Computed values

| crystal | space group | system | experiment | functional | remark | result |
|---|---|---|---|---|---|---|
| Zr$_4$RuPd | P4/mmm | - | - | DFT (r2SCAN) | - | volume 19.5 Å³ per atom |
| CsGaH$_2$ | Cmcm | - | - | DFT (r2SCAN) | - | volume 22.5 Å³ per atom |
| CuAsS | P-3m1 | - | CuAsS (Pnma): volume 19.35 Å³/atom (298 K, diffraction) | optB86b-vdW | - | volume 19.5 Å³ per atom |
| Ta2VC2 | R-3m | - | - | DFT (PBEsol) | - | volume 11.7 Å³ per atom |
| CsPbO6I | P312 | at 5 GPa | - | SCAN+rVV10 | - | computed band gap 2.14 eV |
| BaAg$_2$GaGe | I4mm | - | - | MACE-MPA-0 (machine-learned potential) | - | formation energy -0.34 eV per atom |
| LuAuSSe | R$\bar{3}$m | - | - | DFT (r2SCAN) | - | mean electron effective mass 0.26 electron masses |
| SiBr$_4$ | I$\bar{4}$2m | at 4 GPa | - | rVV10 | without LO-TO splitting | highest zone-center phonon frequency 456 cm⁻¹ |